- ScInN2 (space group P4/mmm), -1% uniaxial strain parallel to [001]: GW (G0W0 from PBE) theoretical minimum direct band gap 1.809 eV
- Mg2MnAlO5 (space group Ima2): PBE+U V/N 10.6 Å³/atom
- CoPtPdMn (space group Pmmm): DFT-PBE net magnetization 0.00 μB/atom
- SiSn (space group P-3m1): PW91 (remark: doubtful) ⟨vF⟩ 4.157 10⁵ m/s
- In2GaP3 (space group Imm2), +1.5% uniaxial deformation along [100], cell otherwise fixed: GW (G0W0 from PBEsol) theoretical minimum direct band gap 1.558 eV
- MgCdZn2O4 (space group Pm), +2% uniaxial strain parallel to [001]: HSE06@PBE theoretical minimum direct band gap 2.370 eV
- Ti2SSe3, two-dimensional (2D) nanosheet, -1.5% in-plane uniaxial strain perpendicular to the shortest lattice vector: DFT (LDA) total energy per atom referenced to zero strain 2.063 meV per atom, in-plane uniaxial stress (+ tensile, − compressive) -0.972 N/m
- elemental gallium-II (space group I-43d), +1% biaxial (111) strain at constant perpendicular cell length: DFT-r2SCAN avg. NN distance rNN 2.805 Å, minimum first-shell distance around Ga 2.805 Å, distance from gallium to the furthest atom in its first coordination sphere 2.824 Å
- GaBAs2 (space group R3m): PET-OMAD-S (machine-learned potential) (remark: without LO-TO splitting) highest phonon wavenumber at q = 0 (without LO–TO splitting) 627 1/cm
- HfVO4 (space group P-4m2): DFT-r2SCAN maximum local spin moment 1.093 Bohr magnetons
- CsCl-type ZnRh: DFT-r2SCAN average DOS within approximately ±0.2 eV of the Fermi level 0.601 states/eV per atom, ⟨vF⟩ 5.878 10⁵ m/s, modulus of rigidity (Hill average) 77.36 GPa, VRH Young's modulus 204.0 GPa, elastic modulus C11 252.0 GPa, elastic modulus C12 155.1 GPa
- Ag3VO4 (space group C2/c), +1.5% biaxial strain in the (001) plane: DFT-PBEsol mh* (harmonic average over directions) 1.111 m_e, total energy per atom referenced to zero strain 0.749 meV per atom, average in-plane stress (σxx + σyy)/2 (tensile > 0) 0.762 GPa
- LiHTaNbO6 (space group R3): SevenNet-0 (machine-learned potential) softest optical mode frequency at q = 0 (negative if unstable) -1611 1/cm
- PbMnPAs (space group P3m1): DFT-PBEsol average DOS within approximately ±0.2 eV of the Fermi level 0.725 states/eV per atom, ⟨vF⟩ 3.760 10⁵ m/s
- TaNbMo2S8 (space group Imm2), +1% biaxial strain in the (010) plane: GFN1-xTB (tight binding) V/N 17.5 Å³/atom
- Cd4CoSe5 (space group R3m), at 2 GPa: DFT (LDA) V/N 24.8 Å³/atom
- Ga2AlP3 (space group Cm), Cm-ordered, unlike-pair fraction 44%: PBE0@PBE theoretical electronic band gap 2.83 eV
- EuReSbBi (space group I4/mmm): DFT-PBEsol E_f -0.08 eV atom⁻¹
- KBaZrNbO6 (space group F-43m), (001) in-plane biaxial strain of -0.8%: DFT-PBEsol softest optical mode frequency at q = 0 (negative if unstable) 80.72 1/cm, mean electronic dielectric constant ε∞ 5.345, n_avg (long-wavelength limit, mean over directions) 2.312, extraordinary minus ordinary refractive index -0.001
- ZrSnSSe3 (space group P3m1): PBE+D3(BJ) ρ 5.425 g cm⁻³, avg. NN distance rNN 2.660 Å, lattice parameter a 3.758 Å, lattice parameter c 11.98 Å, mean distance between the zirconium site and the 6 closest atoms 2.638 Å
- tetragonal zinc(II) fluoride, -3% uniaxial strain parallel to [001]: DFT-PBE softest optical mode frequency at q = 0 (negative if unstable) 64.20 1/cm, mean electronic dielectric constant ε∞ 2.530, n_avg (long-wavelength limit, mean over directions) 1.591, extraordinary minus ordinary refractive index 0.027; vs measured: unstrained ZnF2 (rutile, P42/mnm): refractive index = 1.497 (single crystal)
- Ni2GeSi (space group Pmn2_1), +1.2% uniaxial strain parallel to [001]: DFT-PBE lattice parameter a 3.367 Å, lattice parameter b 5.330 Å, lattice parameter c 5.810 Å, ρ 6.947 g cm⁻³, avg. NN distance rNN 2.325 Å, minimum first-shell distance around Ge 2.369 Å
- Ti3GeO8 (space group Cm), (100) in-plane biaxial strain of +1.5%: GFN1-xTB (tight binding) (remark: doubtful: it relaxed to a cell whose proportions differ from the given one's by over 8%) mh* (harmonic average over directions) 1.067 m_e, total energy per atom referenced to zero strain 3.129 meV per atom, average in-plane stress (σxx + σyy)/2 (tensile > 0) 3.306 GPa
- anatase TiO2 (space group I41/amd), +2.4% biaxial strain in the (001) plane: PET-OMAD-S (machine-learned potential) V/N 11.5 Å³/atom; vs measured: unstrained TiO2 (I41/amd): volume = 11.35 Å³/atom (298 K, diffraction)
- SnSi3C4 (space group P3m1), +2.25% biaxial strain in the (0001) plane: DFT-PBE V/N 12.4 Å³/atom
- InAlPSb (space group Pmm2): PET-OMAD-S+D3(BJ) (machine-learned potential) softest optical mode frequency at q = 0 (negative if unstable) 55.69 1/cm
- Pb3HfZrNbO9 (space group P3m1): MACE-MPA-0 (machine-learned potential) (remark: without LO-TO splitting) highest phonon wavenumber at q = 0 (without LO–TO splitting) 681 1/cm
- LiRuZn2 (space group Fm-3m): DFT-PBE softest optical mode frequency at q = 0 (negative if unstable) 172.0 1/cm
- SnGe (space group Pmna): DFT (LDA) theoretical electronic band gap 0.00 eV
- orthorhombic La2TiO5, (010) in-plane biaxial strain of -1%: DFT-PBEsol total energy per atom referenced to zero strain 1.741 meV per atom, average in-plane stress (σxx + σyy)/2 (tensile > 0) -1.786 GPa
- Al5InTe3Se3, two-dimensional (2D) nanosheet: HSE06@PBE (remark: doubtful) VBM depth below vacuum 5.75 eV
- Sn2GeSiO8 (space group P2/m), (001) in-plane biaxial strain of +1.5%: DFT-PBEsol lattice parameter a 4.613 Å, lattice parameter b 3.054 Å, lattice parameter c 8.950 Å, ρ 6.141 g cm⁻³, avg. NN distance rNN 1.890 Å, minimum first-shell distance around O 1.753 Å